First-principles data

According to PET-MAD-S 1.6 (machine-learned potential), CuPt-ordered Ga2AsSb has an energy of formation of -0.31 eV/atom.
According to RPBE, K2ReI4Cl2 (I4/mmm) (remark: doubtful: it includes the strain energy of another functional's geometry) has an energy of formation of -1.01 eV/atom.
At the RPBE+D3 level, InGaAl2O6 (R3) shows an energy of formation of -2.22 eV/atom.
At the LAK level, MgCd4S4Te (I-4m2) (remark: doubtful: it includes the strain energy of another functional's geometry) shows an energy of formation of -1.00 eV/atom.
At the MACE-MPA-0 (machine-learned potential) level, CuAlSnO4 (Imma) shows an energy of formation of -1.75 eV/atom.
According to DFT (PBEsol), ScGaZnO4 (R3m) has an energy of formation of -2.40 eV/atom.
At the DFT (PBEsol) level, CoNiGeSi (Pmc21) shows an energy of formation of -0.46 eV/atom.
According to PBE+D3(BJ), TiSn3Si4S16 (I-4m2) has an energy of formation of -0.60 eV/atom.
At the r2SCAN meta-GGA level, In2GaAsP2 (Cc) (remark: doubtful: it includes the strain energy of another functional's geometry) shows an energy of formation of -0.41 eV/atom.
At the DFT-LDA level, MgCdGa4O8 (F-43m) shows an energy of formation of -2.24 eV/atom.
At the DFT-LDA level, Al2O3 (R-3) (remark: doubtful: it includes the strain energy of another functional's geometry) shows an energy of formation of -3.39 eV/atom. Measurements on Al2O3 (alpha, R-3c) find a formation enthalpy of -400 kcal/mol (298 K).
According to DFT (PBE), TaVN2 (P-6m2) has an energy of formation of -1.11 eV/atom.
According to r2SCAN meta-GGA, ZrTaMoWSi8 (P2) has an energy of formation of -0.35 eV/atom.
At the DFT-LDA level, a sheet of PtSSe (P21/m) (1 layer) (remark: doubtful: it includes the strain energy of another functional's geometry) shows an energy of formation of -0.39 eV/atom.
According to PBE+D3(BJ), InGaSSe (R3m) has an energy of formation of -0.55 eV/atom.
At the vdW-DF-cx level, δ′-Ti2N (remark: doubtful: it includes the strain energy of another functional's geometry) shows an energy of formation of -1.45 eV/atom. Measurements on Ti2N (P42/mnm) find a formation enthalpy of -397.4 kJ/mol (handbook value quoted as experimental).